KBaVO4 (Pnma): calculated and measured properties

Volume: calculated: r²SCAN+rVV10 16.63 Å³/atom; r2SCAN meta-GGA 16.98 Å³/atom; PBE0 17.13 Å³/atom | expt.: 17.08 Å³/atom (diffraction); 16.99 Å³/atom (diffraction)